PET-MAD-S 1.6 (machine-learned potential) predicts that AsBInSb (P3m1) has an elastic modulus C44 of 29.89 GPa, a Voigt-Reuss-Hill Poisson ratio ν_VRH of 0.253, a Vickers hardness predicted by an empirical model of 5.945 GPa, a polycrystalline longitudinal sound velocity of 4.521 km s⁻¹, an isotropic aggregate V_S of 2.600 km s⁻¹ and a Debye temperature derived from elastic moduli of 302.4 K.

r2SCAN predicts that intermetallic Cu₂CoSn (Fm-3m) (at 8 GPa) (remark: doubtful: the run may have ended in a false, metastable or unconverged electronic or spin state) has an atomic volume of 13 Å³/atom.

PBEsol predicts that the strontium magnesium nitride SrMg₂N₂ (P4mm) has a computed energy gap of 1.2 eV.

Experimentally, NaBiO2 (C2/c) has a volume of 15.60 Å³/atom (diffraction). PBE predicts that the sodium bismuth oxide NaBiO₂ (P2₁/m) (remark: doubtful) has an atomic volume of 19 Å³/atom.

r2SCAN gives Zr3Si3N8 (R3) (+2.4% biaxial strain in the (0001) plane) an atomic volume of 12 Å³/atom.

PBE+D3(BJ) gives NbMoS2Se2 (P3m1) (-0.8% biaxial strain in the (0001) plane) an atomic volume of 19 Å³/atom.

EAM (force field) predicts that intermetallic Co₃Ni₂Cu (P-3m1) has an atomic volume of 11 Å³/atom.

r2SCAN gives the tin hafnium zirconium oxide Sn₂HfZrO₆ (P4/mmm) (remark: doubtful) a harmonic mean of the directional hole effective masses of 0.419 m₀.

MACE-MPA-0 (machine-learned potential) gives Ta5Hf3C8 (R-3m) a G_H of 228.3 GPa, a VRH-averaged elastic modulus E of 562.4 GPa, an elastic modulus C11 of 638.0 GPa, an elastic modulus C12 of 188.7 GPa, an elastic modulus C13 of 212.9 GPa and an elastic modulus C33 of 639.4 GPa.

PET-OMat-S (machine-learned potential) gives the mercury gallium telluride HgGaTe₂ (R-3m) a softest optical mode frequency at q = 0 (negative if unstable) of 32.23 cm⁻¹.

Measurements on TeZn (F-43m) find a band gap of 2.26 eV (bulk). HSE06@PBE predicts that zinc-blende TeZn has a computed direct band gap of 1.920 eV.

PBEsol predicts that the copper beryllium nitride CuBeN (P2₁/c) has an atomic volume of 10 Å³/atom.

revPBE+D3(BJ) gives the gold bismuth selenide AuBiSe₂ (P3m1) an atomic volume of 27 Å³/atom.

PBE predicts that ordered In₀.₂₅Sc₀.₇₅N (Pmm2) (remark: without LO-TO splitting) has a highest optical phonon frequency at Γ of 587 cm⁻¹.

PBEsol predicts that the platinum palladium silicide PtPdSi (F-43m) has a bulk elastic modulus of 209 GPa.

PBEsol gives the sodium lanthanum tantalum oxide NaLaTa₂O₆ (P4/mmm) (-1% biaxial strain in the (110) plane) an electronic density of states near the Fermi level (within about 0.2 eV) of 0.260 states/eV per atom, an energy relative to the unstrained structure of 2.792 meV atom⁻¹ and an average in-plane stress (tensile positive) of -3.369 GPa.

r2SCAN predicts that a sheet of WMoO6 (remark: doubtful) has an electron affinity χ of 7.1 eV.

SevenNet-l3i5 (machine-learned potential) gives SrAg4Bi2 (R-3m) an elastic modulus C11 of 49.50 GPa, an elastic modulus C12 of 44.62 GPa, an elastic modulus C13 of 18.67 GPa, an elastic modulus C33 of 40.89 GPa and an elastic modulus C44 of -15.72 GPa.

LDA predicts that the copper tin oxide CuSn₃O₄ (P4mm) (+4.5% biaxial strain in the (100) plane, other dimensions held) has an electronic density of states near the Fermi level (within about 0.2 eV) of 0.234 states/eV per atom and an average in-plane stress (tensile positive) of 4.302 GPa.

PBEsol predicts that intermetallic AuSn₂ (I4/mmm) (-3.6% biaxial strain in the (001) plane, other dimensions held) has an electronic density of states near the Fermi level (within about 0.2 eV) of 0.323 states/eV per atom, an average Fermi velocity of 10.38 10⁵ m/s, an energy relative to the unstrained structure of 31.91 meV atom⁻¹ and an average in-plane stress (tensile positive) of -6.676 GPa.

As measured, unstrained CsBr (Pm-3m) has an electronic permittivity of 2.8 and a refractive index of 1.66. PBE+D3(BJ) predicts that the cesium bromide CsBr (Pm-3m) (on the lattice of CsCl) has an average high-frequency dielectric constant of 3.309, a directionally averaged long-wavelength refractive index of 1.819 and a n_e − n_o of 0.000.

PBE gives ordered Ge₂.₅Si₀.₅N₄ (R-3m) (+0.75% biaxial strain in the (11-20) plane) a cell parameter a of 5.855 Å, a lattice constant c of 14.36 Å, a density of 5.912 g/cm^3, a mean distance to the closest neighbouring atom of 1.938 Å, a shortest bond length from Si to its first coordination sphere of 1.941 Å and a largest Si–ligand distance in the first coordination shell of 1.947 Å.

PET-OMat-S (machine-learned potential) gives the zirconium hafnium molybdenum silicide ZrHfMo₂Si₄ (Pmm2) (remark: without LO-TO splitting) a highest optical phonon frequency at Γ of 379 cm⁻¹.

PBE gives YLuO3 (P3m1) (P3m1 order with 50% unlike pairs) an energy relative to the P3m1 ordering with 33% unlike pairs of -1.177 meV atom⁻¹.